Calculated properties

1. HgNa2SiTe4 (I-4, #82): r2SCAN+rVV10 net magnetic moment μ 0.0 μB/atom
2. IrFe3Sc2 (P6_3/mmc, #194): DFT-r2SCAN net magnetic moment μ 1.1 μB/atom
3. Sc6AsS4 (Cmcm): DFT-r2SCAN net magnetic moment μ 0.0 μB/atom
4. LaZnTl (P63/mmc): DFT-r2SCAN net magnetic moment μ 0.0 μB/atom
5. Ag5Cu (P4/mmm, #123): DFT-r2SCAN net magnetic moment μ 0.0 μB/atom
6. SrNdCuGaO5 (Cm): DFT-r2SCAN (remark: 4f moments left out) net magnetic moment μ 0.0 μB/atom
7. CuPtSbS2 (Cmc21): HSE06+D3 net magnetic moment μ 0.0 μB/atom
8. ZnHgAc2 (Fm-3m, #225): DFT-r2SCAN (remark: the magnetic order is undecided) net magnetic moment μ 0.0 μB/atom
9. Cu16Ga15OsSe24S8 (P1): DFT-r2SCAN net magnetic moment μ 0.0 μB/atom
10. GaTi4C2 (Cmcm, #63): DFT-r2SCAN net magnetic moment μ 0.0 μB/atom
11. double perovskite MnNiLa2O6 (P2_1/c, #14): DFT-HSE06 net magnetic moment μ 0.5 μB/atom [lab value: saturation moment per atom = 0.424 μB (polycrystal, magnetisation at 5 K and 5 T)]
12. Ni8Si (I4/mmm, #139): DFT-r2SCAN net magnetic moment μ 0.4 μB/atom
13. AgCuCdSiS4 (I-4): HSE06+D3 net magnetic moment μ 0.0 μB/atom
14. TiV4W (C2/m): DFT-r2SCAN net magnetic moment μ 0.0 μB/atom
15. W5Ta3 (Im-3m, #229): DFT-r2SCAN net magnetic moment μ 0.0 μB/atom
16. Al3W2Ge (C2, #5): DFT-r2SCAN net magnetic moment μ 0.0 μB/atom
17. WRbOBr4 (C2/m, #12): DFT-r2SCAN net magnetic moment μ 0.0 μB/atom
18. Al11Ti5 (P4mm, #99): DFT-r2SCAN net magnetic moment μ 0.0 μB/atom
19. Sn7Ti3O20 (Cmmm, #65): DFT-HSE06 net magnetic moment μ 0.0 μB/atom
20. TiSrTeO6 (P312, #149): DFT-r2SCAN net magnetic moment μ 0.0 μB/atom
21. Al8Cu4Ba (I4/mmm, #139): r2SCAN+rVV10 net magnetic moment μ 0.0 μB/atom
22. Ti2Na2O5 (C2/m, #12): DFT-r2SCAN net magnetic moment μ 0.0 μB/atom
23. Co12Sc2Si7 (P-6, #174): DFT-r2SCAN (remark: the magnetic order is undecided) net magnetic moment μ 0.0 μB/atom
24. InZn2PN4 (Pc, #7): DFT-HSE06 net magnetic moment μ 0.0 μB/atom